Calculated properties

We ran SCAN on Mg2CdZn2O5 (R3m) and found that its calculated direct gap E_g,dir is 1.019 eV.
We ran SCAN on Li2F (P-3m1) (-1.6% uniaxial strain along [11-20]) and found that its calculated VBM–CBM gap is 0.0 eV.
When manganese phosphorus trisulfide (MnPS3) (C2/m) (strained +3.6% in shear between [010] and [100]) is calculated with DFT-LDA, the highest spin magnetic moment among all atomic sites is 3.989 Bohr magnetons. Measurements on unstrained MnPS3 (C2/m) find an ordered moment of 4.43 μB (for Mn, by neutron diffraction).
When ScYO3 (R3c) (-0.75% strain applied along the [0001] axis) is calculated with PBE0, the calculated VBM–CBM gap is 6.9 eV. Experiment gives ScYO3 (phase not stated) a band gap of 5.8 eV (film, co-sputtered on Ge).
When PtNi3Ga4 (Cmmm) is calculated with SevenNet-0 (machine-learned potential) (remark: doubtful: it relaxed to a cell whose proportions differ from the given one's by over 8%), the atomic volume is 13 A^3/atom.
We ran SevenNet-0 (machine-learned potential) on Pd2CoNiO4 (P2/m) and found that its atomic volume is 12 A^3/atom.
When Zn3O2Te (Imm2) is calculated with GGA-PBE, the atomic volume is 17 A^3/atom.
When PbCdSSe (R3m) is calculated with vdW-DF-C09, the elastic stiffness c13 is 46.66 GPa, the elastic stiffness c33 is 121.0 GPa, the elastic stiffness c44 is 29.60 GPa, the Poisson's ratio ν_H in the Hill approximation is 0.332, the polycrystalline P-wave velocity is 3.638 km/s and the v_t (polycrystal) is 1.826 km/s.
When mercuric sulfate (HgSO4) (F-43m) is calculated with MACE-MPA-0 (machine-learned potential), the lowest optical phonon frequency at Γ (imaginary shown as negative) is -118.6 1/cm.
When GeSi2N4 (Pm) (-1.6% strain applied along the [100] axis) is calculated with GGA-PBEsol, the atomic volume is 11 A^3/atom.
When Ba2SrZr3O9 (P-3m1) is calculated with GGA-PBE, the calculated VBM–CBM gap is 3.2 eV.
We ran PET-OMat-S (machine-learned potential) on Pb2Ag2CTe (P-6m2) and found that its atomic volume is 25 A^3/atom.
We ran GGA-PBEsol on VMnP (P4/nmm) and found that its magnetic moment is 0.3 μB/atom.
We ran GGA-PBEsol on a sheet of AgBiPCl (remark: doubtful) and found that its work function is 3.9 eV.
When Sr3Mn2P2As2 (C2/c) is calculated with GGA-PBE, the atomic volume is 25 A^3/atom.
We ran HSE on SrAuBi (P63/mmc) (+1% (10-10) biaxial strain) and found that its calculated VBM–CBM gap is 0.0 eV.
We ran GGA-PBEsol on BaB2S4 (Cc) (+1.2% biaxial strain in the (100) plane) and found that its cell length a is 6.551 angstrom, its unit-cell parameter b is 15.79 angstrom, its cell length c is 6.071 angstrom, its D_calc is 3.251 g/cm3, its average nearest-neighbor distance is 2.034 angstrom and its shortest Ba–X distance (X in the first shell) is 3.200 angstrom. In experiments on BaB2S4 (Cc), a = 6.646, b = 15.7, c = 6.031 Å (diffraction structure determination, on the paper's own axes).
We ran GGA-PBEsol on ordered CdS0.2Te0.8 (R3m) (+0.8% strain applied along the [11-20] axis) and found that its cell length a is 4.496 angstrom, its cell length c is 55.03 angstrom, its D_calc is 5.679 g/cm3, its average nearest-neighbor distance is 2.723 angstrom, its shortest Te–X distance (X in the first shell) is 2.786 angstrom and its longest Te bond length in the first coordination shell is 2.814 angstrom.
When W2TiMoSe8 (Pmm2) (pressurized to 0.5 GPa) is calculated with GFN1-xTB (tight binding), the electronic density of states near the Fermi level (within about 0.4 eV) is 0.405 states/eV per atom.
We ran MACE-MPA-0 (machine-learned potential) on Fe2CoNi (P3m1) and found that its elastic stiffness c44 is 40.99 GPa, its Poisson's ratio ν_H in the Hill approximation is 0.362, its polycrystalline P-wave velocity is 5.244 km/s, its v_t (polycrystal) is 2.437 km/s and its elastic Debye temperature θ_D is 360.7 K.
We ran r²SCAN on MgZn2O3 (P3m1) (+1.5% (0001) biaxial strain) and found that its cell length a is 3.302 angstrom, its cell length c is 15.24 angstrom, its D_calc is 4.686 g/cm3, its average nearest-neighbor distance is 1.982 angstrom, its shortest Mg–X distance (X in the first shell) is 1.972 angstrom and its longest Mg bond length in the first coordination shell is 1.984 angstrom.
We ran r²SCAN on cristobalite-type boron phosphate (+0.5% strain applied along the [100] axis) and found that its cell length c is 6.649 angstrom, its D_calc is 2.767 g/cm3, its average nearest-neighbor distance is 1.474 angstrom and its average transverse strain is -0.002 %. In experiments on BPO4 (tetragonal, I-4), the density is 2.804 g/cm³ (X-ray density, grown by chemical transport). In experiments on unstrained BPO4 (tetragonal, ordered low-cristobalite superstructure, I-4), a = 4.338, c = 6.651 Å (293 K, powder X-ray diffraction with LaB6 standard).
We ran DFT-LDA on Pb2TiVS6 (Pmm2) (+1.6% biaxial strain in the (001) plane) and found that its cell length a is 4.695 angstrom, its unit-cell parameter b is 9.318 angstrom, its cell length c is 4.804 angstrom, its D_calc is 5.575 g/cm3, its average nearest-neighbor distance is 2.354 angstrom and its shortest V–X distance (X in the first shell) is 2.057 angstrom.
We ran GGA-PBEsol on Ga2AlPAs2 (Cm) and found that its calculated VBM–CBM gap is 1.3 eV.